First-principles data

According to r2SCAN+rVV10, NaCuCl2 (R-3m) (on the lattice of NaCuBr2) has a conduction-band effective mass of 0.36 m_e.
According to PBEsol, MnTi₂SnO₆ (#146) (ε_biax = +1.5% in the (0001) plane, all other strains zero) (remark: doubtful: the k-points may have missed a band edge, or a crossing of bands) has a conduction-band effective mass of 2.90 m_e.
At the LDA level, CaSrTi₂O₆ (#38) (ε_biax = -3% in the (001) plane, all other strains zero) shows a conduction-band effective mass of 0.49 m_e.
At the MS2 level, CsPbClBr₂ (#123) shows a conduction-band effective mass of 0.19 m_e.
At the r²SCAN level, SbB₂N₃ (#12) (remark: doubtful) shows a conduction-band effective mass of 0.33 m_e.
At the PBE level, open-framework silicon (Si24) (#63) (ε_biax = +3% in the (100) plane, all other strains zero) shows a conduction-band effective mass of 0.29 m_e. Measurements on unstrained Si (Fd-3m) find an electron mass of 0.26 mₑ (a conductivity mass).
At the r²SCAN level, PbTeO3 (P21/m) (-1% uniaxial strain along [010]) shows a conduction-band effective mass of 1.48 m_e.
According to vdW-DF-C09, SnSe (Cmcm) (-0.5% uniaxial strain along [100]) has a conduction-band effective mass of 0.18 m_e.